tetragonal IrV by HSEsol → density of electronic states g(E) within roughly 0.2 eV on either side of the Fermi level 0.754 states/eV per atom, average band velocity magnitude at EF 5.923 10⁵ m/s
4Hb-TaS2 [P6_3/mmc], +0.5% (0001) biaxial strain by r2SCAN+D3(BJ)-ATM → cell volume per atom 19.5 Å3/atom; vs experiment: unstrained TaS2 (Fmm2): volume = 35.06 Å³/atom (diffraction)
FeCoB [Ima2] by PBEsol+SOC → density of electronic states g(E) within roughly 0.4 eV on either side of the Fermi level 0.828 states/eV per atom, largest on-site spin moment 2.063 Bohr magnetons, largest orbital moment magnitude on any atom 0.039 Bohr magnetons
Ge2S2SeTe [P3m1] by optB88-vdW → wavenumber of the lowest-lying optical phonon at the Brillouin zone centre (negative if imaginary) 26.24 cm⁻¹
Cs4BeBi2 [R-3m] by v2-sregTM → average electron effective mass 0.27 m_e
Sc3CuGa5 [P-62m] by r2SCAN → formation enthalpy -0.64 eV per atom
Al3P2As [I-4m2], +1% biaxial strain in the (110) plane by SCAN → theoretical Eg (direct) 2.178 eV
NaPt2S3 [R-3m] by TASK → average electron effective mass 0.52 m_e
CuAl2-type Ta2Ni [I4/mcm], -3% biaxial strain in the (001) plane by r2SCAN+SOC → cell volume per atom 14.9 Å3/atom; vs experiment: unstrained Ta2Ni (I4/mcm): volume = 15.55 Å³/atom (diffraction)
hexagonal TiB2 by PBEsol+DMFT → highest long-lived on-site d-electron moment in the paramagnetic (PM) phase 0.053 Bohr magnetons, max. instantaneous d moment 1.552 Bohr magnetons, quasiparticle mass enhancement factor m*/mb 1.085
ScLaO3 [P-6m2] by PET-MAD-S 1.6 (machine-learned potential) → Voigt–Reuss–Hill shear modulus 39.53 GPa, E_VRH 106.4 GPa, stiffness matrix element C11 162.1 GPa, stiffness matrix element C12 101.0 GPa, stiffness matrix element C13 45.36 GPa, stiffness matrix element C33 351.0 GPa
SiGe5P8 [Cc] by HSE06 → formation enthalpy 0.12 eV per atom
GaInCu2Se4 [I-4] by WC → formation enthalpy -0.32 eV per atom
TiSiC2 [P-4m2] by LDA (VWN) (remark: doubtful: the gap is so narrow that the bands may be inverted) → reciprocal of the direction-averaged inverse hole effective mass 0.761 m_e
FeNaS3 [R-3], -2% (0001) biaxial strain by PBEsol → cell volume per atom 18.2 Å3/atom
Zn2PdZr [Imm2] by r2SCAN+D3(BJ) → cell volume per atom 15.8 Å3/atom
PtTiS2Se2 [P-3m1], at 6 GPa by HSE06+D3(BJ) → wavenumber of the lowest-lying optical phonon at the Brillouin zone centre (negative if imaginary) 64.95 cm⁻¹
Al3La2Si [Pmm2] by OFR2 (remark: doubtful) → density of electronic states g(E) within roughly 0.2 eV on either side of the Fermi level 0.367 states/eV per atom
Cd6Te5Se [Cm], +2.25% biaxial strain in the (010) plane, other dimensions held by PBEsol → energy relative to the unstrained structure 9.528 meV/atom, half-trace of the in-plane stress tensor (compression negative) 1.954 GPa
Cu3Au-type PtCu3 by r2SCAN → density of electronic states g(E) within roughly 0.2 eV on either side of the Fermi level 0.427 states/eV per atom, isotropically averaged Drude plasma energy 6.822 eV, ⟨ρλ⟩ (orientational average) 8.738 10⁻¹⁶ Ω m²
Rh4Zr4AsP3 [P-43m] by PBEsol → cell volume per atom 17.5 Å3/atom
InAlSe2 [C2/m] by HSE06 (remark: without LO-TO splitting) → highest Γ-point phonon frequency 446 cm⁻¹
Ga4C2SSe [I-4] by r2SCAN → reciprocal of the direction-averaged inverse hole effective mass 0.304 m_e, Voigt–Reuss–Hill shear modulus 67.61 GPa, E_VRH 168.3 GPa, stiffness matrix element C11 175.3 GPa, stiffness matrix element C12 72.54 GPa
AgYSeS [P3m1] by LDA → formation enthalpy -1.34 eV per atom
InZrSb2 [Amm2] by MS-PBEl → density of electronic states g(E) within roughly 0.2 eV on either side of the Fermi level 0.311 states/eV per atom, average band velocity magnitude at EF 7.130 10⁵ m/s
Cu2IrMg [P4/mmm] by optB88-vdW (remark: doubtful: it includes the strain energy of another functional's geometry) → formation enthalpy -0.15 eV per atom
β-TiBr3 [P6_3/mcm], at 2 GPa by r2SCAN+D3(BJ) → length of lattice vector a 6.349 Å, unit-cell parameter c 5.823 Å, crystallographic density Dx 4.698 g cm⁻³, average nearest-neighbor distance 2.540 Å, shortest Br–neighbor distance in the first coordination shell 2.540 Å, distance from Br to its farthest first-shell neighbor 2.540 Å; vs experiment: TiBr3 (P63/mcm) at ambient pressure: a = 6.595, c = 6.095 Å (powder); TiBr3 (rhombohedral, R-3) at ambient pressure: density = 4.24 g/cm³ (X-ray diffraction)
Ba2PCl [R-3m] by LDA → wavenumber of the lowest-lying optical phonon at the Brillouin zone centre (negative if imaginary) 78.00 cm⁻¹
KRb3Sr4Bi3As [I4mm] by PBEsol → cell volume per atom 44.1 Å3/atom
AlRu [I4_1/amd], cell parameters taken from RuPt by WC → density of electronic states g(E) within roughly 0.2 eV on either side of the Fermi level 1.149 states/eV per atom, average band velocity magnitude at EF 2.837 10⁵ m/s
Ir2LaB2N [I4/mmm], under uniaxial strain of +0.8% in the [001] direction by r2SCAN → length of lattice vector a 3.882 Å, unit-cell parameter c 10.21 Å, crystallographic density Dx 12.06 g cm⁻³, average nearest-neighbor distance 1.939 Å, shortest N–neighbor distance in the first coordination shell 1.485 Å, distance from N to its farthest first-shell neighbor 1.485 Å
AlZn2MgCa [I-4m2], -1.5% (001) biaxial strain by PET-OMat-S (machine-learned potential) → wavenumber of the lowest-lying optical phonon at the Brillouin zone centre (negative if imaginary) 111.1 cm⁻¹